Calculated properties

Calculations on ditantalum pentoxide [I4/mmm, no. 139] with PBE yield a calculated bandgap energy of 1.7 eV. In experiments on Ta2O5 (phase not stated), the band gap is 3.9 eV. Calculations on MoIr [R-3m] with PBEsol yield a B0 of 332 GPa. With Stillinger-Weber (force field), we obtain for wurtzite cadmium(II) telluride [P6₃mc, no. 186] a volume of 34 Å³ per atom. In experiments on CdTe (F-43m), the volume is 34.01 Å³/atom (diffraction). With PET-MAD-S 1.6 (machine-learned potential), we obtain for BaO₆SrZr₂ [P4/mmm, no. 123] (P = 12 GPa) a volume of 14 Å³ per atom. With PBEsol, we obtain for Cd₂Se₃Zn [I4̄m2, no. 119] a lowest Γ-point phonon frequency excluding acoustic modes (imaginary reported as negative) of 41.36 cm^-1. With PBEsol, we obtain for ordered Hf₀.₅Zr₀.₅N [P6̄m2, no. 187] (-2.25% strain along [11̄00], no Poisson relaxation) (remark: doubtful) an average electron speed at the Fermi level of 4.922 10⁵ m/s. Calculations on AuBr₂ClCs [Cm, no. 8] (under +2.25% shear between [100] and [010]) with PBEsol yield an E_strain of 0.241 meV atom⁻¹ and a shear stress of 0.110 GPa. Calculations on Cu₃InO₂ [R3̄m, no. 166] with SevenNet-0 (machine-learned potential) (remark: doubtful: it relaxed to a cell whose proportions differ from the given one's by over 8%) yield a C44 of 7.54 GPa. With LDA, we obtain for HfTe2 [P-3m1] (on the lattice of PdTe2) a density of states N(E) averaged over approximately EF ± 0.2 eV of 0.431 states/eV per atom and an average electron speed at the Fermi level of 5.164 10⁵ m/s. Calculations on hafnium(IV) oxide [Pca2₁, no. 29] with PBEsol yield a volume of 11 Å³ per atom. Experiment gives HfO2 (P21/c) a volume of 11.53 Å³/atom (diffraction). Calculations on Ge₂Ni₃Pt₅Si₆ [Pm, no. 6] (+1.2% axial strain in the [100] direction) with PET-OMat-S (machine-learned potential) yield a volume of 15 Å³ per atom. Calculations on Al₂GaInN₄ [I4̄, no. 82] (+1.2% axial strain in the [100] direction) with PBEsol yield a calculated bandgap energy of 2.3 eV. Calculations on In₄Sn [C2/m, no. 12] (ε_biax = +0.75% in the (001) plane) with PBE yield a density of states N(E) averaged over approximately EF ± 0.2 eV of 0.466 states/eV per atom and an average in-plane stress (tensile positive) of 0.544 GPa. Calculations on RuSn₂ [I4/mcm, no. 140] (P = 15 GPa) with r2SCAN yield a density of states N(E) averaged over approximately EF ± 0.2 eV of 0.535 states/eV per atom. Calculations on caesium hexafluoroarsenate [R3̄, no. 148] (same cell size and shape as RbAsF₆) with PBE yield an average electron effective mass of 0.88 m₀. Calculations on FeNiPt₂ [Pmmm, no. 47] with optB88-vdW yield a volume of 14 Å³ per atom.